Experimentally, Zr (Im-3m) has a volume of 23.72 Å³/atom (diffraction). Calculations on Zr (space group Fm-3m) with PBEsol yield an atomic volume of 22.2 Å^3/atom. Experimentally, unstrained BaSe (Fm-3m) has a band gap of 3.6 eV. Calculations on rock-salt BaSe (space group Fm-3m) (+1% biaxial strain in the (001) plane) with GW (G0W0@PBE) yield a theoretical VBM–CBM gap of 3.03 eV. Calculations on WSi3C4 (space group P3m1) with LDA yield a ΔH_f of 0.04 eV/atom. Calculations on GaZr2 (space group I4/mcm) with PBEsol yield a DOS near E_F (about ±0.2 eV) of 0.924 states/eV per atom, an isotropically averaged Drude plasma energy of 4.008 eV, a basal-plane Drude plasma energy ħω_p of 3.551 eV, a Drude plasma frequency for light polarized along c of 4.794 eV, a directionally averaged resistivity–mean free path product of 11.97 10⁻¹⁶ Ω m² and a ρ_0λ within the basal plane of 14.54 10⁻¹⁶ Ω m². With PET-OMAD-S (machine-learned potential), we obtain for B2 RhY (space group Pm-3m) (remark: without LO-TO splitting) a maximum zone-center phonon frequency (no LO-TO splitting) of 148 cm-1. With PBEsol on HSE06 bands + SOC, we obtain for ordered Ga0.5Al0.5P (space group R3m) a μ_n (directional avg., T = 300 K) of 304.2 cm²/(V s), a μ_e in the basal plane at 300 K of 282.3 cm²/(V s), a c-axis electron mobility at 300 K of 348.1 cm²/(V s), a hole mobility μ_h at 300 K (averaged over directions) of 146.5 cm²/(V s), a basal-plane hole mobility at 300 K of 159.7 cm²/(V s) and a hole drift mobility μ_p (∥ c, T = 300 K) of 120.1 cm²/(V s). With LDA, we obtain for MgAg2Sc (space group Fm-3m) (in the unit cell of ScAg2Al) a theoretical VBM–CBM gap of 0.00 eV. In experiments on ReO3 (Pm-3m) at ambient pressure, the volume is 13.02 Å³/atom (diffraction). With PBEsol, we obtain for cubic ReO3 (under 10 GPa) an atomic volume of 12.9 Å^3/atom. With r2SCAN, we obtain for NbTi3C4 (space group Pm-3m) (remark: doubtful: it includes the strain energy of another functional's geometry) a ΔH_f of -0.98 eV/atom. Calculations on ordered Si0.5Sn0.5 (space group P-6m2) (biaxially strained by -2.4% in the (0001) plane) with PBE+D3(BJ) yield an atomic volume of 26.2 Å^3/atom. In experiments on unstrained AlP (F-43m), the Debye temperature is 687 K (300 K). With PBEsol, we obtain for zinc-blende AlP (space group F-43m) (+1.6% uniaxial strain along [001]) a Poisson's ratio (Voigt–Reuss–Hill average) of 0.271, a longitudinal sound velocity v_l (polycrystalline) of 7.899 km s⁻¹, a transverse elastic wave velocity in the polycrystal of 4.426 km s⁻¹ and a θ_D^el of 535.5 K. Experimentally, Sr2N (R-3m) has a density of 3.547 g/cm³ (X-ray) and a = 3.85 Å. Calculations on Sr2N (space group R-3m) with PBEsol yield a calculated density of 3.652 g/cm3, a mean NN distance of 2.582 Å, an a of 3.798 Å, a cell length c of 20.66 Å and a mean bond length between the Sr site and its 3 nearest neighbours of 2.582 Å.